Ca3Al2Ge2 in Immm by DFT (r2SCAN) => K_0 51 GPa
In3Se4 in C2/m by DFT (r2SCAN) => K_0 27 GPa
Li2CdAl in F-43m by DFT (r2SCAN) => K_0 44 GPa
Ta2ZnAl5 in P4/mmm by DFT (r2SCAN) => K_0 143 GPa
LuRuSi3 in I4mm by DFT (r2SCAN) => K_0 133 GPa
Zn5SeS4 in I-4 by DFT (r2SCAN) => K_0 76 GPa
Be2AsN3 in Imm2 by DFT (r2SCAN) => K_0 206 GPa
GdFeO3 in P63cm by r2SCAN+U => K_0 163 GPa [expt.: GdFeO3 (orthorhombic perovskite, Pnma): bulk modulus 182.9 GPa (single crystal, high-pressure single-crystal X-ray diffraction)]
Sr2CuO3 in Immm by r2SCAN+U => K_0 108 GPa
Co3Ti15N11 in P4/mmm by DFT (r2SCAN) => K_0 241 GPa
Ra6IrPt2 in C2/m by DFT (r2SCAN) => K_0 13 GPa
HfWRe2N6 in Cmcm by DFT (r2SCAN) => K_0 254 GPa